Compound & Space group & Case & measured & Theory & Remark & Volume [Å³ per atom] \\
\hline
Ag2PbS4Zn & #121 & - & - & SevenNet-0 (machine-learned potential) & - & 24.3 \\
O5Sb2Sn2 & #164 & - & - & DFT (LDA) & - & 15.4 \\
Mg2CdHgTe4 & Cm & +2% biaxial strain in the (010) plane & - & revPBE+D3(BJ) & - & 34.0 \\
AsBrMnNi & #156 & pressure: 4 GPa & - & DFT-PBEsol & - & 16.0 \\
Yb & #229 & - & Yb (Fm-3m): volume = 41.28 Å³/atom (diffraction) & PET-OMat-S (machine-learned potential) & - & 30.0 \\
ordered chalcopyrite P2SnZn & - & - & - & WC & - & 22.3 \\
ordered Zr0.25Ti0.75Si & #6 & under biaxial strain of -2.4% in the (100) plane & - & DFT-PBE & - & 15.1 \\
Fe3Li3Se4 & Cm & - & - & PET-OMat-S (machine-learned potential) & not the ground state & 19.7 \\
TiFeH2 & Cmmm & -2.4% biaxial strain in the (001) plane & unstrained TiFeH2 (P2/m): volume = 7.78 Å³/atom (diffraction) & DFT-PBE & - & 7.3 \\
Cu2Se4SnZn & #40 & - & Cu2Se4SnZn (I-42m): volume = 22.93 Å³/atom (diffraction) & DFT-PBE & - & 24.1 \\
GaP & #166 & under biaxial strain of -1% in the (11-20) plane & unstrained GaP (F-43m): volume = 20.24 Å³/atom (diffraction) & PBE+D4 & - & 19.9 \\
sillimanite (Al2O5Si) & #62 & [001] axis strained uniaxially by -1% & unstrained Al2O5Si (Pnma): volume = 10.37 Å³/atom (diffraction) & DFT-PBEsol & - & 10.4 \\
Fe4Co2PtNi & C2/m & +2% biaxial strain in the (001) plane & - & DFT-PBE & - & 12.4 \\
NbTi3Si3Ge & Pm & - & - & PET-OMAD-S (machine-learned potential) & - & 14.9 \\
MgSnO2 & P21/m & - & - & LAK & - & 16.8 \\
CuO6Sr3V & #167 & - & - & PBE+U & - & 13.7 \\
ScSnSe2I & I-4m2 & - & - & RPBE+SOC & - & 35.6 \\
Ag2CoAl & P3m1 & at 2.5 GPa & - & PET-OMat-S (machine-learned potential) & - & 15.0 \\
Au2GaInO4 & #12 & - & - & DFT-PBEsol & - & 13.3 \\
KNaNiF4 & Fmm2 & -1% biaxial strain in the (001) plane & - & DFT (r2SCAN) & - & 13.6 \\
FeB-type SiZr & - & under biaxial strain of -3% in the (001) plane & unstrained SiZr (Pnma): volume = 17.41 Å³/atom (diffraction) & DFT-PBEsol & - & 16.5 \\
2H-CuO2Sc & #194 & - & volume = 12.77 Å³/atom (100 K, diffraction) & DFT-PBEsol & - & 12.5 \\
β-N4Si3 & - & under biaxial strain of +3% in the (11-20) plane & unstrained N4Si3 (P63/m): volume = 10.39 Å³/atom (200 K, diffraction) & DFT-PBEsol & - & 10.9 \\
ordered In0.2Al0.8Sb & #160 & - & - & MACE-MPA-0 (machine-learned potential) & - & 31.0 \\